At the DFT (PBE) level, orthorhombic Sr2Ca2Sb2O (Imm2, orthorhombic) shows a formation energy of -1.69 eV/atom.
At the PBE+U level, ErGd4Re2C7 (Cmmm) shows a volume of 14.6 Å³/atom.
At the DFT (PBEsol) level, rhombohedral Li2ZrWO6 (R3, rhombohedral) shows a volume of 10.7 Å³/atom.
At the PBE0 level, rutile magnesium fluoride (P42/mnm, tetragonal) shows a calculated smallest direct gap of 9.906 eV. When MgF2 (P42/mnm) is measured, the band gap is 12.4 eV (reflectance).
According to DFT (LDA), trigonal Sn3Nb3C4Ge2 (P3m1, trigonal) (remark: doubtful: it includes the strain energy of another functional's geometry) has a formation energy of 0.49 eV/atom.
According to vdW-DF-cx, delafossite CuRhO2 (R-3m) has an electron effective mass of 0.53 m_e.
At the r²SCAN+D4 level, rhombohedral BiSb3S3Te3 (R3m, rhombohedral) (remark: doubtful: it includes the strain energy of another functional's geometry) shows a formation energy of -0.20 eV/atom.
At the DFT (PBEsol) level, cubic cesium (Cs) (Im-3m, cubic) ((111) in-plane biaxial strain of -1.5%) shows a density of states within about 0.2 eV of the Fermi level of 1.265 states/eV per atom, a mean Fermi velocity of 5.328 10⁵ m/s, an energy relative to the unstrained cell of 0.398 meV/atom and a mean in-plane stress, positive in tension of -0.050 GPa.
According to DFT (PBE), SrPbTi2O6 (I-42m) (+1% biaxial strain in the (001) plane) has an electron effective mass of 0.62 m_e.
According to DFT (PBE), C15 HfW2 (Fd-3m) (+3% uniaxial strain along [111]) has a density of states within about 0.2 eV of the Fermi level of 0.430 states/eV per atom, an energy relative to the unstrained cell of 13.46 meV/atom and a uniaxial stress, positive in tension of 7.950 GPa.
At the DFT (PBEsol) level, tetragonal ordered W0.5Mo0.5O3 (P4mm, tetragonal) ((001) in-plane biaxial strain of -2%) shows a lattice constant a of 5.198 Å, a lattice constant c of 4.055 Å, a density of 5.695 g/cm³, a mean distance to the nearest neighbour of 1.798 Å, a shortest distance from O to its first shell of neighbours of 1.709 Å and a longest distance from O to its first shell of neighbours of 1.877 Å.
At the MACE-MPA-0 (machine-learned potential) level, tetragonal Fe2PtNi9 (P4/mmm, tetragonal) ((100) in-plane biaxial strain of +4.5%) shows an energy relative to the unstrained cell of 30.80 meV/atom and a mean in-plane stress, positive in tension of 8.303 GPa.
According to GFN1-xTB (tight binding), rhombohedral Ga3Al2PAs4 (R3m, rhombohedral) has a lowest optical phonon at the zone centre (negative if imaginary) of 38.04 cm⁻¹.
According to DFT (PBE), MgSnZn2O4 (C2/m) has a lattice constant a of 10.28 Å, a lattice constant b of 3.087 Å, a lattice constant c of 6.227 Å, a density of 5.711 g/cm³, a mean distance to the nearest neighbour of 2.145 Å and a β of the conventional cell of 96.29 °.
According to hybrid DFT (HSE06), rutile titanium dioxide (P42/mnm, tetragonal) (under uniaxial strain of +1.5% in the [110] direction) has a calculated band gap of 3.32 eV. Experimentally, unstrained TiO2 (rutile, P42/mnm) has a band gap of 3.1 eV (bulk).
At the DFT (PBE) level, cubic Cs2AuCoF6 (Fm-3m, cubic) (keeping the Cs2AgCoF6 lattice) shows a density of states within about 0.2 eV of the Fermi level of 0.983 states/eV per atom, a spin polarisation near the Fermi level of -70.84 % and a largest spin moment on one atom of 2.538 μB.